Computed values

- orthorhombic C$_4$H$_3$F$_2$N (#61): DFT (LDA) volume per atom 9.2 Å^3/atom; vs expt.: volume = 10.40 Å³/atom (120 K, diffraction)
- Sb8Se5STe6 (Cm), +3% uniaxial strain along [100]: r2SCAN+D3(BJ) volume per atom 30.1 Å^3/atom
- tetragonal Nb$_5$Pt$_3$ (#115): DFT-PBEsol volume per atom 16.5 Å^3/atom
- orthorhombic carbon diselenide (#60), under 6 GPa pressure: rVV10 volume per atom 21.4 Å^3/atom
- rhombohedral Bi$_4$Se$_3$Te$_3$ (#160): DFT (LDA) volume per atom 30.0 Å^3/atom
- orthorhombic HfIr$_6$Sn (#65), ordered, space group P4/mmm: PET-MAD-S 1.6 (machine-learned potential) volume per atom 15.4 Å^3/atom
- tetragonal ZrTa$_2$Fe$_3$ (#123), ↑↓↑↓ spin stacking of (110) planes: DFT-r2SCAN volume per atom 14.9 Å^3/atom
- tetragonal Al$_4$Co$_5$ (#139): DFT-PBEsol volume per atom 11.6 Å^3/atom
- urea phase IV (CH$_4$N$_2$O), under 1 GPa pressure: r2SCAN+D3(BJ) volume per atom 7.4 Å^3/atom
- 3R beta-CuCNS (R3m): SCAN volume per atom 16.8 Å^3/atom; vs expt.: CuCNS (Pbca): volume = 16.53 Å³/atom (diffraction)
- V3NiCo4Si4 (Pm): DFT-r2SCAN (remark: doubtful) volume per atom 11.8 Å^3/atom
- BeMg2SeTe2 (Imm2): PET-OMat-S (machine-learned potential) volume per atom 27.8 Å^3/atom